Calculations on Ba2O4Ta (space group I4/mmm, tetragonal) (under 4 GPa) with HSE06 hybrid DFT yield a lowest optical phonon at the zone centre (negative if imaginary) of 92.42 cm⁻¹.
With r2SCAN meta-GGA, we obtain for NbRhTaTi (space group F-43m, cubic) (lattice fixed to that of TiTaMoRh) a density of states within about 0.2 eV of the Fermi level of 0.874 states/eV per atom, a Drude plasma energy (mean over directions) of 4.678 eV and a resistivity times mean free path, ρλ (mean over directions) of 10.62 10⁻¹⁶ Ω m².
Calculations on ordered Mg0.25Zn0.75Se (space group Pm, monoclinic) with HSE06 hybrid DFT (remark: without LO-TO splitting) yield a top optical phonon of 300 cm⁻¹.
With OFR2, we obtain for alpha-BMo ((100)-plane biaxial strain: +1.6%) a density of states within about 0.2 eV of the Fermi level of 0.348 states/eV per atom, an energy relative to the unstrained cell of 9.830 meV/atom and a mean in-plane stress, positive in tension of 9.548 GPa.
Calculations on AlK2Te4Tl (space group I-42m, tetragonal) with r2SCAN meta-GGA yield a calculated band gap of 0.92 eV.
With rMS-RPBEl, we obtain for tetragonal O3PbTi (space group P4mm, tetragonal) (+2.25% shear, axes [001] and [100]) an energy relative to the unstrained cell of 0.773 meV/atom and a shear stress of 0.789 GPa.
Calculations on ordered Ti0.5Zr0.5Cu (space group P4mm, tetragonal) with MS-B86bl yield a volume of 15.7 Å³ per atom.
With BLYP, we obtain for Bi2LuNaO6 (space group R3, rhombohedral) a mean electron mass of 0.55 electron masses.
Calculations on AlCo4In5Ni2 (space group I4/mmm, tetragonal) with PET-OMat-S (machine-learned potential) yield an energy of formation of -0.02 eV per atom.
Calculations on K2PdS2 (space group Immm, orthorhombic) with PBEsol+DMFT yield a largest lasting moment of a d shell in the paramagnet of 0.022 μB and a largest instantaneous moment of a d shell of 0.788 μB.
Calculations on Cs2H6IrK (space group Fm-3m, cubic) with MACE-MPA-0 (machine-learned potential) yield a lowest optical phonon at the zone centre (negative if imaginary) of 67.28 cm⁻¹.
Calculations on CdI6InRb (space group P312, trigonal) with HLE17 yield a calculated smallest direct gap of 2.136 eV.
Calculations on BaBiHZn (space group P3m1, trigonal) with GGA-PBEsol yield a calculated band gap of 0.41 eV.
With r2SCAN meta-GGA, we obtain for AlCuHf (space group Immm, orthorhombic) a density of states within about 0.2 eV of the Fermi level of 0.645 states/eV per atom, a Drude plasma energy (mean over directions) of 4.405 eV and a resistivity times mean free path, ρλ (mean over directions) of 11.80 10⁻¹⁶ Ω m².
Calculations on PScTi (space group P4/nmm, tetragonal) with GGA-PBEsol yield a bulk modulus of 130 GPa.
With SevenNet-l3i5 (machine-learned potential), we obtain for C2N3Ta2V3 (space group P3m1, trigonal) a lowest optical phonon at the zone centre (negative if imaginary) of 58.07 cm⁻¹.
Calculations on Sr3Y4O9 (space group R3) with GAM (remark: doubtful: it includes the strain energy of another functional's geometry) yield an energy of formation of -2.82 eV per atom.
With PET-MAD-S 1.6+D3(BJ) (machine-learned potential), we obtain for H4SSe3Sr2 (space group Cm, monoclinic) a bulk modulus of 16 GPa.
With r2SCAN meta-GGA, we obtain for rutile O2Ru ((110)-plane biaxial strain: +3%) a volume of 10.9 Å³ per atom. When unstrained O2Ru (P42/mnm) is measured, the volume is 10.46 Å³/atom (diffraction).
With N12-SX, we obtain for Ba2Mg2OP2 (space group P63/mmc, hexagonal) a calculated smallest direct gap of 2.126 eV.
With PET-OMAD-S (machine-learned potential), we obtain for HgMgS4Sn2 (space group P2/m, monoclinic) (remark: without LO-TO splitting) a top optical phonon of 249 cm⁻¹.
With HSE06 hybrid DFT, we obtain for Y4GaSi3 (space group Cm) (remark: without LO-TO splitting) a top optical phonon of 332 cm⁻¹.
With r2SCAN+SOC, we obtain for InNaSTe (space group Cc, monoclinic) an energy of formation of -0.91 eV per atom.
Calculations on Ag2AlGaS4 (space group I-4) with HSE06 hybrid DFT yield an energy of formation of -0.76 eV per atom.
Calculations on LiCaCoH6 (space group F-43m) (-2% biaxial strain in the (110) plane) with GGA-PBEsol yield an energy relative to the unstrained cell of 2.161 meV/atom and a mean in-plane stress, positive in tension of -2.142 GPa.
With HSE12s, we obtain for PdPt3Si2 (space group C222, orthorhombic) (remark: without LO-TO splitting) a top optical phonon of 386 cm⁻¹.
Calculations on AsMn3Pt (space group P-4m2, tetragonal) with SevenNet-0 (machine-learned potential) yield a highest zone-centre vibration of the computed cell of 317.1 cm⁻¹.
With rVV10, we obtain for Co4S3OCl4 (space group P3m1) (remark: doubtful) a hole mass (harmonic mean over directions) of 2.640 m_e.
Calculations on BaCu2LaSb2 (space group P-3m1, trigonal) with rSCAN yield a calculated band gap of 0.00 eV.
With GGA-PBEsol, we obtain for CoMg5 (space group P4/mmm, tetragonal) an energy of formation of 0.09 eV per atom.
With GW (G₀W₀@HSE06), we obtain for GaN (space group P42/mnm, tetragonal) a calculated band gap of 3.57 eV. Experimentally, GaN (adamantine) has a band gap of 3.4 eV (300 K).
With PBEsol+DMFT, we obtain for Cu3Au-type MnZn3 (remark: not the ground state) a calculated band gap of 0.00 eV.